Calculated properties

compound	symmetry	case	functional	result	observed
wurtzite BP	-	-	PET-OMat-S (machine-learned potential)	G$_{VRH}$ 158.1 GPa; Young's modulus (Voigt–Reuss–Hill average) 355.0 GPa; elastic modulus C$_{11}$ 381.1 GPa; elastic modulus C$_{12}$ 59.68 GPa; elastic modulus C$_{13}$ 23.61 GPa; elastic modulus C$_{33}$ 435.2 GPa	BP (F-43m): shear modulus = 157 GPa (polycrystal, derived from nanoindentation modulus and X-ray bulk modulus), Young's modulus = 324 GPa
Bi$_{3}$LaO$_{8}$	No. 8	-	MACE-MPA-0 (machine-learned potential)	G$_{VRH}$ 35.90 GPa; Young's modulus (Voigt–Reuss–Hill average) 93.65 GPa; ν$_{VRH}$ 0.304; v$_{L}$ (polycrystal) 3.998 km/s; S-wave velocity of the polycrystalline material 2.119 km/s; elastic-constant Debye temperature T$_{D}$ 283.0 K	-
Ta	No. 229	at 2 GPa	EAM (force field)	G$_{VRH}$ 68.33 GPa; Young's modulus (Voigt–Reuss–Hill average) 184.1 GPa; elastic modulus C$_{11}$ 266.1 GPa; elastic modulus C$_{12}$ 168.6 GPa; elastic modulus C$_{44}$ 85.67 GPa; ν$_{VRH}$ 0.347	Ta (Im-3m) at ambient pressure: C12 = 161 GPa (single crystal, 300 K); Ta (bcc, Im-3m) at ambient pressure: shear modulus = 69.2 GPa, Young's modulus = 185 GPa, C11 = 267 GPa (single crystal, 298 K), C44 = 82 GPa (300 K, adiabatic), Poisson's ratio = 0.35 (soft annealed)
AuCu3-type YIn3	Pm-3m	-	SevenNet-0 (machine-learned potential)	G$_{VRH}$ 11.58 GPa; Young's modulus (Voigt–Reuss–Hill average) 32.36 GPa; elastic modulus C$_{11}$ 63.28 GPa; elastic modulus C$_{12}$ 46.88 GPa; elastic modulus C$_{44}$ 14.59 GPa; ν$_{VRH}$ 0.397	-
Sn$_{3}$SiO$_{8}$	No. 3	-	rigid-ion Morse (force field)	G$_{VRH}$ 99.26 GPa; Young's modulus (Voigt–Reuss–Hill average) 258.1 GPa; ν$_{VRH}$ 0.300; v$_{L}$ (polycrystal) 7.321 km/s; S-wave velocity of the polycrystalline material 3.913 km/s; elastic-constant Debye temperature T$_{D}$ 586.3 K	-
Ti$_{2}$Zr$_{3}$Hf$_{2}$N$_{7}$	No. 12	-	SevenNet-0 (machine-learned potential)	G$_{VRH}$ 109.5 GPa; Young's modulus (Voigt–Reuss–Hill average) 290.2 GPa	-
TaLi$_{3}$Se$_{2}$Te$_{2}$	No. 9	-	MACE-MPA-0 (machine-learned potential)	G$_{VRH}$ 6.51 GPa; Young's modulus (Voigt–Reuss–Hill average) 16.80 GPa; highest Γ-point phonon frequency of the simulation cell 362.6 cm^-1; total-energy difference E − E(ordered Cmm2) 4.590 meV per atom	-
2H-GaP	-	-	LDA	G$_{VRH}$ 54.16 GPa; Young's modulus (Voigt–Reuss–Hill average) 134.4 GPa; elastic modulus C$_{11}$ 164.9 GPa; elastic modulus C$_{12}$ 53.73 GPa; elastic modulus C$_{13}$ 36.54 GPa	GaP (F-43m): shear modulus = 56.5 GPa; GaP (zincblende, F-43m): Young's modulus = 142.9 GPa (isotropic polycrystal average)
Ga$_{2}$InBiO$_{6}$	No. 146	-	MACE-MPA-0+D3(BJ) (machine-learned potential)	G$_{VRH}$ 63.89 GPa; Young's modulus (Voigt–Reuss–Hill average) 167.4 GPa; elastic modulus C$_{11}$ 272.1 GPa; elastic modulus C$_{12}$ 138.8 GPa; elastic modulus C$_{13}$ 82.80 GPa; elastic modulus C$_{33}$ 201.2 GPa	-
NiCu3	Pm-3m	-	r2SCAN	G$_{VRH}$ 57.20 GPa; Young's modulus (Voigt–Reuss–Hill average) 155.0 GPa; elastic modulus C$_{11}$ 215.3 GPa; elastic modulus C$_{12}$ 160.2 GPa; elastic modulus C$_{44}$ 92.77 GPa; ν$_{VRH}$ 0.355	-
Al$_{6}$CuIrMo	No. 107	-	PET-OMat-S (machine-learned potential)	G$_{VRH}$ 29.85 GPa; Young's modulus (Voigt–Reuss–Hill average) 81.84 GPa; elastic modulus C$_{11}$ 123.3 GPa; elastic modulus C$_{12}$ 102.0 GPa; elastic modulus C$_{13}$ 88.78 GPa; elastic modulus C$_{33}$ 146.4 GPa	-
HgZn5O6	P3m1	-	SevenNet-0 (machine-learned potential)	G$_{VRH}$ 28.98 GPa; Young's modulus (Voigt–Reuss–Hill average) 80.50 GPa; elastic modulus C$_{11}$ 156.6 GPa; elastic modulus C$_{12}$ 99.49 GPa; elastic modulus C$_{13}$ 92.90 GPa; elastic modulus C$_{33}$ 208.4 GPa	-
Ga$_{4}$AsPSb$_{2}$	No. 6	-	PET-MAD-S 1.6 (machine-learned potential)	G$_{VRH}$ 37.74 GPa; Young's modulus (Voigt–Reuss–Hill average) 93.10 GPa; ν$_{VRH}$ 0.234; empirical Vickers hardness estimate 5.698 GPa; v$_{L}$ (polycrystal) 4.557 km/s; S-wave velocity of the polycrystalline material 2.687 km/s	-
Cs2CuAsBr6	P4/mmm	-	PET-OMAD-S (machine-learned potential)	G$_{VRH}$ 15.56 GPa; Young's modulus (Voigt–Reuss–Hill average) 39.66 GPa; elastic modulus C$_{11}$ 60.16 GPa; elastic modulus C$_{12}$ 17.45 GPa; elastic modulus C$_{13}$ 17.63 GPa; elastic modulus C$_{33}$ 41.35 GPa	-
Cu$_{2}$NiRu	No. 160	-	MACE-MPA-0 (machine-learned potential)	G$_{VRH}$ 72.65 GPa; Young's modulus (Voigt–Reuss–Hill average) 191.6 GPa; elastic modulus C$_{11}$ 297.0 GPa; elastic modulus C$_{12}$ 134.2 GPa; elastic modulus C$_{13}$ 107.0 GPa; elastic modulus C$_{33}$ 297.8 GPa	-
cubic TiSrO$_{3}$	No. 221	at 3 GPa	MACE-MPA-0 (machine-learned potential)	G$_{VRH}$ 112.9 GPa; Young's modulus (Voigt–Reuss–Hill average) 281.7 GPa; elastic modulus C$_{11}$ 336.7 GPa; elastic modulus C$_{12}$ 109.9 GPa; elastic modulus C$_{44}$ 112.7 GPa	TiSrO3 (Pm-3m) at ambient pressure: Young's modulus = 285 GPa, C44 = 123.6 GPa (single crystal, 293 K, ultrasonic); TiSrO3 (cubic perovskite, Pm-3m) at ambient pressure: shear modulus = 117 GPa; TiSrO3 (cubic, Pm-3m) at ambient pressure: C11 = 318.1 GPa (single crystal), C12 = 102 GPa (single crystal, 298 K)
Ge3Hf3N8	C2	-	PET-OMat-S (machine-learned potential)	G$_{VRH}$ 40.25 GPa; Young's modulus (Voigt–Reuss–Hill average) 108.7 GPa; ν$_{VRH}$ 0.350; v$_{L}$ (polycrystal) 4.664 km/s; S-wave velocity of the polycrystalline material 2.238 km/s; elastic-constant Debye temperature T$_{D}$ 320.5 K	-
NbZr$_{2}$TiSi$_{8}$	No. 25	-	MACE-MPA-0 (machine-learned potential)	G$_{VRH}$ 94.08 GPa; Young's modulus (Voigt–Reuss–Hill average) 231.8 GPa; ν$_{VRH}$ 0.232; v$_{L}$ (polycrystal) 7.467 km/s; S-wave velocity of the polycrystalline material 4.411 km/s; elastic-constant Debye temperature T$_{D}$ 581.3 K	-
AlCuO$_{2}$	No. 156	-	MACE-MPA-0 (machine-learned potential)	G$_{VRH}$ 35.55 GPa; Young's modulus (Voigt–Reuss–Hill average) 94.37 GPa; elastic modulus C$_{11}$ 191.6 GPa; elastic modulus C$_{12}$ 94.40 GPa; elastic modulus C$_{13}$ 52.98 GPa; elastic modulus C$_{33}$ 99.63 GPa	-
ScLaBiAlO6	R3	-	SevenNet-l3i5 (machine-learned potential)	G$_{VRH}$ 44.89 GPa; Young's modulus (Voigt–Reuss–Hill average) 121.4 GPa; elastic modulus C$_{11}$ 227.9 GPa; elastic modulus C$_{12}$ 138.8 GPa; elastic modulus C$_{13}$ 92.80 GPa; elastic modulus C$_{33}$ 164.7 GPa	-
SnRbCsI$_{6}$	No. 216	-	PBE	G$_{VRH}$ 3.47 GPa; Young's modulus (Voigt–Reuss–Hill average) 9.03 GPa; elastic modulus C$_{11}$ 10.50 GPa; elastic modulus C$_{12}$ 6.06 GPa; elastic modulus C$_{44}$ 4.68 GPa; ν$_{VRH}$ 0.300	-
delafossite CuGaO2	R-3m	-	PET-MAD-S 1.6 (machine-learned potential)	G$_{VRH}$ 68.01 GPa; Young's modulus (Voigt–Reuss–Hill average) 179.8 GPa; elastic modulus C$_{11}$ 252.2 GPa; elastic modulus C$_{12}$ 89.05 GPa; elastic modulus C$_{13}$ 100.4 GPa; elastic modulus C$_{33}$ 504.7 GPa	-
Mg4Hg2SeSTe4	C2, no. 5	-	PET-OMat-S (machine-learned potential)	G$_{VRH}$ 13.51 GPa; Young's modulus (Voigt–Reuss–Hill average) 36.20 GPa; ν$_{VRH}$ 0.340; v$_{L}$ (polycrystal) 3.394 km/s; S-wave velocity of the polycrystalline material 1.673 km/s; elastic-constant Debye temperature T$_{D}$ 175.9 K	-
Li$_{4}$BN$_{2}$Cl	No. 123	-	PBEsol	G$_{VRH}$ 9.53 GPa; Young's modulus (Voigt–Reuss–Hill average) 23.15 GPa; elastic modulus C$_{11}$ 72.23 GPa; elastic modulus C$_{12}$ 36.20 GPa; elastic modulus C$_{13}$ -0.33 GPa	-